Computed values

Compound; Space group; Theory; Result; experiment
CaF2; P63/mmc; HSE; formation energy -3.86 eV atom⁻¹; CaF2 (fluorite, Fm-3m): formation enthalpy -1219.6 kJ/mol, or -4.2134 eV/atom (298.15 K)
Zr5Os4Cu; P4/nmm; HSE; calculated band-gap energy 0.00 eV; -
HoPd2Cu2In; P-4m2; r²SCAN; "crystal density 10.33 g/cm^3; E_hull (compound itself excluded from the hull) 71 meV atom⁻¹; electronic DOS g(EF) 0.32 per eV per atom"; -
Sb2TeSe2; R3m; r2SCAN+rVV10; volume 29.0 A^3/atom; volume 28.79 Å³/atom (diffraction)